[r2SCAN] CsNa2BO3, (100) film, about 9 Å thick: calculated smallest direct gap = 2.358 eV
[PBE+D3(BJ)] BiSb3Te6 in #8, ultrathin sheet, 2-layer-thick film: calculated smallest direct gap = 0.449 eV; vs observed: bulk BiSb3Te6 (alloy, R-3m): band gap = 0.17 eV (FTIR absorption edge)